{"compound": "hexagonal FePt2", "space_group": "P63/mmc, no. 194", "method": "r2SCAN", "cell volume per atom [Å³ per atom]": 15}
{"compound": "triclinic Zn3Mn2Ta4O16", "space_group": "P1, no. 1", "method": "r2SCAN+U", "cell volume per atom [Å³ per atom]": 12}
{"compound": "orthorhombic Sc6CoZn5", "space_group": "Cmmm, no. 65", "method": "r2SCAN", "cell volume per atom [Å³ per atom]": 18}
{"compound": "monoclinic Sc2Fe12P7", "space_group": "Pm, no. 6", "method": "r2SCAN", "cell volume per atom [Å³ per atom]": 12}
{"compound": "CsB9H14", "space_group": "P-1", "measured": "volume = 10.08 Å³/atom (diffraction)", "method": "r2SCAN", "cell volume per atom [Å³ per atom]": 10}
{"compound": "RbBaVS4", "space_group": "P21/m", "method": "r2SCAN+rVV10", "cell volume per atom [Å³ per atom]": 28}
{"compound": "CrFe11Si4", "space_group": "R-3m", "method": "r2SCAN", "cell volume per atom [Å³ per atom]": 11}
{"compound": "tetragonal Ba5Mg4Ga4", "space_group": "I4/m, no. 87", "method": "r2SCAN", "cell volume per atom [Å³ per atom]": 32}